DFT results

rhombohedral potassium palladium arsenide (KPd4As2) in R-3m / r²SCAN / theoretical band gap 0.00 eV
Al23O7 in C2/m / r2SCAN+rVV10 / theoretical band gap 0.00 eV
monoclinic Ga2(NH2)F5 in C2 / r²SCAN / theoretical band gap 4.69 eV
orthorhombic In2VO4(AsO4) in Pmc21 / HSE06 / theoretical band gap 4.32 eV
La7YO12 in C2/c / HSE06 / theoretical band gap 4.78 eV
orthorhombic calcium zinc titanium oxide (Ca2ZnTiO5) in Ima2 / HSE06 / theoretical band gap 3.55 eV
monoclinic barium molybdenum oxide (BaMo3O10) in P21/c / HSE06 / theoretical band gap 3.77 eV
orthorhombic MgIn2Sb2Te in Cmc21 / r2SCAN+rVV10 / theoretical band gap 1.06 eV
monoclinic (H3O)4(N2O5)(NO3)4 in C2 / HSE06 / theoretical band gap 5.17 eV
triclinic CrZr31O15N33 in P1 / r²SCAN / theoretical band gap 0.47 eV
tetragonal barium zirconium titanium oxide (Ba8ZrTi7O24) in I4mm / HSE06 / theoretical band gap 3.34 eV
triclinic BiAs3O6 in P-1 / HSE06 / theoretical band gap 3.69 eV
triclinic BAs3N in P1 / r²SCAN / theoretical band gap 1.64 eV
monoclinic K2Sc3Zr6O4N8 in Cm / r²SCAN / theoretical band gap 0.00 eV
HgZnGa3As3Se2 in Cm / r2SCAN+rVV10 / theoretical band gap 0.73 eV
orthorhombic nickel molybdenum oxide (Ni2MoO6) in Pbcn / r2SCAN+U / theoretical band gap 1.07 eV
ThTe2 in Pnma / r2SCAN+rVV10 / theoretical band gap 0.33 eV
Bi2OS2 in Pnma / r2SCAN+D4 / theoretical band gap 1.58 eV; vs experimental value: Bi2OS2 (P4/nmm): optical gap 0.99 eV (from a Tauc plot that assumes a direct transition, at an unstated temperature, by diffuse reflectance, on a powder)
monoclinic Gd3O(CO3)3(OH) in C2 / HSE06 / theoretical band gap 6.31 eV
hexagonal Ge2MoN4 in P63/mmc / r2SCANh / theoretical band gap 1.32 eV
OsMoN4H2 in Pm / r2SCAN+rVV10 / theoretical band gap 0.00 eV
monoclinic HfGe2F8 in C2/m / HSE06 / theoretical band gap 6.09 eV
Zr12Sn2TcSiO32 in Fmm2 / HSE06 / theoretical band gap 3.29 eV
trigonal Ca4Zn2As2Te3 in P-3m1 / HSE06 / theoretical band gap 1.07 eV